Within r²SCANh, α-GaN is found to have an energy of formation of -0.68 eV per atom. In the lab, it shows a formation enthalpy of -37.7 kcal/mol (N2 equilibrium pressure).

C15 ZrMn2 was studied in PBE, where its energy of formation equals -0.17 eV per atom. When ZrMn2 (P63/mmc) is measured, the formation enthalpy is -74.1 kJ/mol, or -0.256 eV/atom (powder, high-temperature direct synthesis calorimetry).

Within r²SCAN, Ba2VO3F3 in Cm is found to have an energy of formation of -3.48 eV per atom.

KTaS3 in Cc was studied in r²SCANh, where its energy of formation equals -1.34 eV per atom.

Within PBE, AgInS2 in R-3m is found to have an energy of formation of -0.35 eV per atom.

Within r²SCAN+U, (H3O)VBr3 in P63 is found to have an energy of formation of -0.97 eV per atom.

Within r²SCAN, ZnHfN2 in P3m1 is found to have an energy of formation of -1.17 eV per atom.

Ti2VAs2 in I4/mmm was studied in r²SCAN, where its energy of formation equals -0.90 eV per atom.

Within PBE, Fe2RhGe in F-43m is found to have an energy of formation of -0.20 eV per atom.

Within r²SCAN+rVV10, PbO in Ibam is found to have an energy of formation of -1.26 eV per atom. Experiment gives PbO (P4/nmm) a formation enthalpy of -219.4 kJ/mol (298 K, Kubaschewski thermochemical tables).

RbLaTi2O6 in Amm2 was studied in r²SCAN, where its energy of formation equals -3.30 eV per atom.

Within r²SCAN, Sr2Cu2SnSe4 in R-3m is found to have an energy of formation of -1.13 eV per atom.

MgGa in P4/mmm was studied in PBE, where its energy of formation equals -0.14 eV per atom. As measured, MgGa (I41/a) has a formation enthalpy of -21.07 kJ/mol (derived from measured fusion and liquid mixing enthalpies, fusion and mixing calorimetry).

Within r²SCAN, YRh2 in Fd-3m is found to have an energy of formation of -0.77 eV per atom. Experimentally, YRh2 (Fd-3m) has a formation enthalpy of -196 kJ/mol (by direct-synthesis calorimetry).

Within r²SCAN, SrGa2P2 in R-3m is found to have an energy of formation of -0.79 eV per atom.

MnCrSe2 in P-3m1 was studied in PBE, where its energy of formation equals -0.35 eV per atom.